Formula, Space group, Case, Method, Remark, Result, experiment
Pb₂CdSn₂S₅, R3̄m, -, SCAN, doubtful: it includes the strain energy of another functional's geometry, formation energy -0.53 eV atom⁻¹, -
NiLi2CuO4, P2/m, -, vdW-DF, doubtful: it includes the strain energy of another functional's geometry, formation energy -1.23 eV atom⁻¹, -
MgNb2O6, P-31m, -, r²SCAN, -, calculated energy gap 3.54 eV, "MgNb2O6 (Pbcn): optical gap 4.2 eV (single crystal, 15 K, optical absorption edge)"
Nb3V, Cmcm, -1% uniaxial strain along [001], SevenNet-0 (machine-learned potential), -, average volume per atom 17.3 Å^3/atom, -